## ilmenite magnesium metastannate
SOGGA11 results
cell volume per atom: 11.7 A^3/atom

## monoclinic LiAgHgSiSe4 (Pc)
M11 results
theoretical minimum vertical band gap: 6.006 eV

## hexagonal Ga6IrTeSe (P-62c)
MACE-MPA-0 (machine-learned potential) results
cell volume per atom: 20.1 A^3/atom

## kesterite Ag2ZnSiS4, (001) in-plane biaxial strain of -1.5%
HSE results
strain along the (001) plane normal: 2.053 %

## tetragonal BaYPdNiO5 (P4mm), at 5 GPa
r²SCAN results
cell volume per atom: 12.4 A^3/atom

## orthorhombic CaMg2CrSe4 (calcium magnesium chromium selenide) (Fmmm)
GGA-PBEsol results
remark: not the ground state; doubtful: it relaxed to a cell whose proportions differ from the given one's by over 8%
net spin moment: 0.00 μB/atom

## tetragonal zirconium monosulfide (P4/nmm), (110) in-plane biaxial strain of -1.5%
r²SCAN results
length of lattice vector a: 3.581 Å
c-axis lattice parameter: 5.477 Å
density ρ: 5.831 g/cm^3
⟨d_NN⟩: 2.581 Å
min. S–1NN distance: 2.581 Å
longest S bond length in the first coordination shell: 2.809 Å
lab value: unstrained ZrS (P4/nmm): a = 3.55, c = 6.31 Å (diffraction)

## trigonal TaNbN2 (tantalum niobium nitride) (P-3m1), (11-20) in-plane biaxial strain of -0.75%
r²SCAN results
cell volume per atom: 10.7 A^3/atom

## Mo2S2SeTe, isolated sheet
TASK results
remark: doubtful
conduction band minimum below the vacuum level: 4.27 eV

## PuSe2 (P4/nmm), +1.5% biaxial strain in the (001) plane
MACE-MPA-0 (machine-learned potential) results
cell volume per atom: 23.5 A^3/atom

## monoclinic Zr2TiPtS8 (zirconium titanium platinum sulfide) (P2/m), +1.2% strain applied along the [010] axis
rev-vdW-DF2 results
remark: doubtful: the gap is so narrow that the bands may be inverted
conduction-band effective mass: 1.31 m_e

## Mg3CuZn2CdSi2 (Amm2)
BEEF-vdW results
mean density of states in a window of roughly ±0.2 eV centred on E_F: 0.302 states/eV per atom